Compound & Symmetry & System & Theory & Remark & Result & measured \\
\hline
CsIBr6 & P-1 & - & r2SCAN meta-GGA & - & harmonic average of the effective mass of holes over crystal directions 1.260 mₑ & - \\
2H-WSe2 & P63/mmc & +3.38% shear strain between [11-20] and [1-100] & DFT-LDA & - & harmonic average of the effective mass of holes over crystal directions 0.884 mₑ & WSe2 (1H monolayer, P63/mmc): hole mass 0.42 m_e (monolayer, doped, scanning SET compressibility) \\
orthorhombic Ca$_2$Al$_2$O$_5$ & Immm & at the lattice parameters of Sr$_2$Al$_2$O$_5$ & DFT (PBEsol) & doubtful & harmonic average of the effective mass of holes over crystal directions 1.671 mₑ & - \\
Cs3KAg2As2 & Pm & - & rMGGAC & - & harmonic average of the effective mass of holes over crystal directions 2.166 mₑ & - \\
In2Ga3Al3N8 & P3m1 & - & DFT (PBEsol) & - & harmonic average of the effective mass of holes over crystal directions 0.667 mₑ & - \\
tetragonal Ba$_2$Sc$_2$O$_5$ & P4/mmm & P = 6 GPa & r2SCAN meta-GGA & doubtful & harmonic average of the effective mass of holes over crystal directions 1.180 mₑ & - \\
monoclinic C$_4$Br$_2$F$_6$Te & C2/c & P = 6 GPa & r²SCAN+D3(BJ) & - & harmonic average of the effective mass of holes over crystal directions 1.483 mₑ & - \\
CO2 & P42/mnm & at 0.5 GPa & SCAN+rVV10 & doubtful & harmonic average of the effective mass of holes over crystal directions 2.604 mₑ & - \\
tetragonal Ag$_2$AlGaSe$_4$ & I$\bar{4}$ & - & DFT-LDA & - & harmonic average of the effective mass of holes over crystal directions 0.255 mₑ & - \\
rock-salt CaS & Fm-3m & - & DFT (PBEsol) & - & harmonic average of the effective mass of holes over crystal directions 0.477 mₑ & - \\
BeZnSnGeP4 & Aem2, orthorhombic & - & r2SCAN meta-GGA & - & harmonic average of the effective mass of holes over crystal directions 0.239 mₑ; configurational energy (I$\bar{4}$ ordering taken as zero) 31.36 meV/atom & - \\
monoclinic NaHSe & P2$_1$/m & under +0.75% shear between [001] and [010] & TASK & doubtful & harmonic average of the effective mass of holes over crystal directions 0.986 mₑ & - \\
rhombohedral NiO & R$\bar{3}$m & -0.75% uniaxial strain parallel to [1$\bar{1}$00] & DFT (PBEsol) & doubtful & harmonic average of the effective mass of holes over crystal directions 0.909 mₑ & unstrained NiO (rocksalt, Fm-3m): hole mass 6 m_e \\
monoclinic C$_{18}$H$_8$N$_4$O$_2$ & C2/m & P = 1.5 GPa & HSE06+D3 & doubtful & harmonic average of the effective mass of holes over crystal directions 1.686 mₑ & - \\
rhombohedral Pb$_7$Se$_5$Te$_2$ & R3m & - & r2SCAN meta-GGA & - & harmonic average of the effective mass of holes over crystal directions 0.580 mₑ & - \\
cubic Ca$_2$AlNbO$_6$ & Fm$\bar{3}$m & - & BEEF-vdW & doubtful & harmonic average of the effective mass of holes over crystal directions 1.217 mₑ & - \\
triclinic PSiF$_7$ & P$\bar{1}$ & - & r²SCAN+rVV10 & doubtful & harmonic average of the effective mass of holes over crystal directions 7.764 mₑ & - \\
rhombohedral KGeP & R3m & - & DFT (PBEsol) & - & harmonic average of the effective mass of holes over crystal directions 0.334 mₑ; VRH shear modulus G 27.02 GPa; E$_{Hill}$ 66.00 GPa; single-crystal elastic constant C11 89.16 GPa; single-crystal elastic constant C12 22.53 GPa & - \\
CdI2-type HfS$_2$ & - & -1% uniaxial strain parallel to [0001] & DFT-LDA & - & harmonic average of the effective mass of holes over crystal directions 0.763 mₑ & - \\
monoclinic Cu$_2$GaAlTe$_2$Se$_2$ & C2 & - & r2SCAN meta-GGA & - & harmonic average of the effective mass of holes over crystal directions 0.263 mₑ & - \\
rhombohedral CdAl$_4$Sb$_4$S & R3m & - & DFT (PBEsol) & - & harmonic average of the effective mass of holes over crystal directions 0.190 mₑ & - \\
orthorhombic SrS$_3$ & Aea2 & (001)-plane biaxial strain: -2.4% & vdW-DF3-opt1 & - & harmonic average of the effective mass of holes over crystal directions 0.776 mₑ & - \\
rhombohedral Ag$_4$CuCl$_5$ & R3m & (0001)-plane biaxial strain: +0.8% & r2SCAN meta-GGA & - & harmonic average of the effective mass of holes over crystal directions 1.539 mₑ; strain energy 0.099 meV/atom; average in-plane stress (tensile positive) 0.165 GPa & - \\
Sn2MgO3 & Pmn21 & +1% biaxial strain in the (001) plane & BLYP & - & harmonic average of the effective mass of holes over crystal directions 0.651 mₑ & - \\